Calculations on Ga₂TiMg (space group P4/mmm, no. 123) with PET-OMAD-S (machine-learned potential) (remark: without LO-TO splitting) yield a top zone-centre optical mode of 312 cm^-1.
With HISS, we obtain for CuYP (space group P6̄m2, no. 187) (remark: without LO-TO splitting) a top zone-centre optical mode of 353 cm^-1.
Calculations on BiCu₂LaO₂Te₂ (space group P4mm, no. 99) with HSE06 (remark: without LO-TO splitting) yield a top zone-centre optical mode of 407 cm^-1.
Calculations on Ni₇Ag (space group P4/mmm, no. 123) (constrained to the AgCu₇ lattice) with EAM (force field) (remark: without LO-TO splitting) yield a top zone-centre optical mode of 264 cm^-1.
With r2SCAN, we obtain for Nb₃N (space group P6̄m2, no. 187) (constrained to the Re₃N lattice) (remark: without LO-TO splitting) a top zone-centre optical mode of 731 cm^-1.
Calculations on Sn₃Ge₄ (space group R3̄m, no. 166) with PBEsol (remark: without LO-TO splitting) yield a top zone-centre optical mode of 256 cm^-1.
With r2SCAN, we obtain for WNbSiC₃ (space group P3m1, no. 156) (+0.8% equibiaxial strain in (101̄0)) (remark: without LO-TO splitting) a top zone-centre optical mode of 734 cm^-1.
Calculations on AgPtTi (space group I4mm, no. 107) with HSE06 (remark: without LO-TO splitting) yield a top zone-centre optical mode of 245 cm^-1.
With r2SCAN, we obtain for ordered HgSe₀.₅Te₀.₅ (space group R3m, no. 160) (remark: without LO-TO splitting) a top zone-centre optical mode of 167 cm^-1.
With AM05, we obtain for SrMgO2 (space group P4/nmm) (remark: without LO-TO splitting) a top zone-centre optical mode of 617 cm^-1.
Calculations on ordered RbLaS₀.₅Se₁.₅ (space group P3m1, no. 156) with r2SCAN (remark: without LO-TO splitting) yield a top zone-centre optical mode of 234 cm^-1.
With r2SCAN, we obtain for ordered SrCuSi₀.₅Ge₀.₅ (space group P6̄m2, no. 187) (remark: without LO-TO splitting) a top zone-centre optical mode of 291 cm^-1.
With r2SCAN, we obtain for chalcopyrite SnZnN₂ (space group I4̄2d, no. 122) (remark: without LO-TO splitting) a top zone-centre optical mode of 661 cm^-1.
With PBEsol, we obtain for PtSrBaSi (space group R3m, no. 160) (remark: without LO-TO splitting) a top zone-centre optical mode of 285 cm^-1.
With PBEsol, we obtain for chalcopyrite-type ZnSiP₂ (-3% strain along the [110] axis, no transverse cell relaxation) (remark: without LO-TO splitting) a top zone-centre optical mode of 503 cm^-1. As measured, unstrained ZnSiP2 (I-42d) has a highest zone-centre phonon of 494 cm⁻¹ (optical phonon spectroscopy).
Calculations on Sn₃S₄Se₂ (space group C2/m, no. 12) with r2SCAN+D3(BJ) (remark: without LO-TO splitting) yield a top zone-centre optical mode of 327 cm^-1.
With PBEsol, we obtain for Rh2Pt (space group Immm) (remark: without LO-TO splitting) a top zone-centre optical mode of 199 cm^-1.
With r2SCAN, we obtain for ThCaRb₂Te₄ (space group P2/m, no. 10) (remark: without LO-TO splitting) a top zone-centre optical mode of 178 cm^-1.
Calculations on SnSc₂ (space group I4/mmm, no. 139) with PET-OMat-S (machine-learned potential) (remark: doubtful: it relaxed to a cell whose proportions differ from the given one's by over 8%; without LO-TO splitting) yield a top zone-centre optical mode of 221 cm^-1.
With PET-OMat-S (machine-learned potential), we obtain for AgCuBa₂ (space group R3m, no. 160) (remark: without LO-TO splitting) a top zone-centre optical mode of 138 cm^-1.
With SevenNet-0+D3(BJ) (machine-learned potential), we obtain for La₂SrTe₂F₄ (space group I4/mmm, no. 139) (remark: without LO-TO splitting) a top zone-centre optical mode of 301 cm^-1.
With PBEsol, we obtain for ordered Hg₀.₅Zn₀.₅S₀.₂₅Te₀.₇₅ (space group Pm, no. 6) (at 4 gigapascals) (remark: without LO-TO splitting) a top zone-centre optical mode of 273 cm^-1.
With PBEsol, we obtain for CdZn₅MgSe₇ (space group Cm, no. 8) (remark: without LO-TO splitting) a top zone-centre optical mode of 295 cm^-1.
Calculations on full-Heusler AlFeCo₂ (-1% equibiaxial strain in (001)) with HISS (remark: without LO-TO splitting) yield a top zone-centre optical mode of 356 cm^-1.